DFT results

* rock-salt ZrC (Fm-3m), substitutional Ti on the Zr site (TiZr), sublattice concentration 1/16: PBEsol unit-cell parameter a 4.644 Å, avg. dopant–NN distance (6 neighbors) 2.274 Å, change in cell volume per atom -1.242 %
* Mg4SSe3 (R3m): LDA unit-cell parameter a 4.106 Å, c-axis length 40.29 Å
* Ti5Ga4 (P63/mcm), In substituting for Ga (9-fold site), 1 in 16: r²SCAN unit-cell parameter a 7.852 Å, c-axis length 5.436 Å, avg. dopant–NN distance (9 neighbors) 2.922 Å, change in cell volume per atom 1.635 %
* Zr3Mn8Al (P3m1): PBE unit-cell parameter a 4.859 Å, c-axis length 8.068 Å, crystallographic density Dx 7.450 g/cm3, average distance from each atom to its closest neighbor 2.529 Å, mean interatomic distance between zirconium and its 16 nearest neighbouring atoms 2.902 Å
* greenockite (CdS): r²SCAN unit-cell parameter a 4.171 Å, c-axis length 6.778 Å; vs observed: a = 5.83 Å
* ordered GeSb2S1.5Te2.5 (Pm): rev-vdW-DF2 unit-cell parameter a 6.988 Å, unit-cell edge length b 4.128 Å, c-axis length 14.04 Å, crystallographic density Dx 5.726 g/cm3, average distance from each atom to its closest neighbor 2.787 Å, β angle of the conventional unit cell 102.0 °
* Pt3PdBi8 (R-3): PBE unit-cell parameter a 9.675 Å, c-axis length 11.75 Å, crystallographic density Dx 12.36 g/cm3, average distance from each atom to its closest neighbor 2.812 Å, shortest interatomic contact 2.808 Å
* Ga3AlAs4 (Amm2): PBE unit-cell parameter a 4.066 Å, unit-cell edge length b 8.123 Å, c-axis length 11.47 Å
* Heusler TiRu2Al: PBEsol unit-cell parameter a 6.026 Å
* HfVNiSi2 (I-4m2): PBEsol unit-cell parameter a 3.737 Å, c-axis length 10.21 Å, crystallographic density Dx 8.016 g/cm3, average distance from each atom to its closest neighbor 2.430 Å, shortest interatomic contact 2.297 Å
* NbMo3CN3 (P3m1): PBEsol unit-cell parameter a 2.874 Å, c-axis length 11.37 Å
* Ge3Sn3N8 (Pm): PBEsol unit-cell parameter a 8.395 Å, unit-cell edge length b 3.248 Å, c-axis length 8.423 Å
* ThGa2 (I41/amd), substitutional In on the Ga site (InGa), (001)-oriented, in-plane biaxial strain of +1.6%, 1 of 20 sites doped: PBEsol unit-cell parameter a 4.278 Å, c-axis length 14.53 Å, avg. dopant–NN distance (3 neighbors) 2.543 Å, change in cell volume per atom 0.722 %
* ordered InTe0.5Se0.5 (R3m): PBE+D3(BJ) unit-cell parameter a 4.170 Å, c-axis length 25.32 Å, crystallographic density Dx 5.701 g/cm3, average distance from each atom to its closest neighbor 2.747 Å, average interlayer spacing 8.438 Å
* MnSiN2 (Pna21), substitutional Ga on the Si site (GaSi), sublattice concentration 1/8: r²SCAN unit-cell parameter a 5.286 Å, unit-cell edge length b 6.473 Å, c-axis length 5.047 Å, avg. dopant–NN distance (4 neighbors) 1.915 Å, change in cell volume per atom 0.847 %
* ZrO2 (P42/nmc): PBEsol unit-cell parameter a 3.587 Å, c-axis length 5.176 Å; vs observed: a = 3.592, c = 5.179 Å (diffraction)
* TiPt3Si4 (Pm): r²SCAN unit-cell parameter a 5.545 Å, unit-cell edge length b 3.567 Å, c-axis length 6.193 Å
* Rb2MnS2 (Ibam): r²SCAN (remark: not the ground state) unit-cell parameter a 7.083 Å, unit-cell edge length b 13.24 Å, c-axis length 6.393 Å; vs observed: a = 7.119, b = 13.14, c = 6.295 Å (diffraction, on the paper's own axes)
* BiSbTe3 (P2/m): PBE+D3(BJ) unit-cell parameter a 7.496 Å, unit-cell edge length b 4.317 Å, c-axis length 10.34 Å, crystallographic density Dx 7.302 g/cm3, average distance from each atom to its closest neighbor 3.047 Å, β angle of the conventional unit cell 104.0 °
* FeSe (P63/mmc): PBEsol unit-cell parameter a 3.733 Å, c-axis length 4.908 Å, crystallographic density Dx 7.560 g/cm3, average distance from each atom to its closest neighbor 2.467 Å, shortest interatomic contact 2.454 Å; vs observed: a = 3.617, c = 5.88 Å (NiAs type), density = 6.7 g/cm³ (hexagonal, 298 K)
* HfSiO4 (Cmmm): PBEsol unit-cell parameter a 6.343 Å, unit-cell edge length b 6.516 Å, c-axis length 2.946 Å, crystallographic density Dx 7.379 g/cm3, average distance from each atom to its closest neighbor 1.848 Å, shortest interatomic contact 1.767 Å; vs observed: HfSiO4 (hafnon, zircon type, I41/amd): density = 6.976 g/cm³ (from X-ray cell)
* cristobalite SiO2 (P41212), substitutional B on the Si site (BSi), with 25% boron: LDA unit-cell parameter a 4.774 Å, c-axis length 6.454 Å, avg. dopant–NN distance (4 neighbors) 1.447 Å, change in cell volume per atom -12.73 %
* TiTaAl6 (Cmmm): PBEsol unit-cell parameter a 5.401 Å, unit-cell edge length b 8.549 Å, c-axis length 5.403 Å
* WC-type NbN, substitutional C on the N site (CN), sublattice concentration 1/18: PBEsol unit-cell parameter a 2.938 Å, c-axis length 2.853 Å, avg. dopant–NN distance (6 neighbors) 2.216 Å, change in cell volume per atom 0.225 %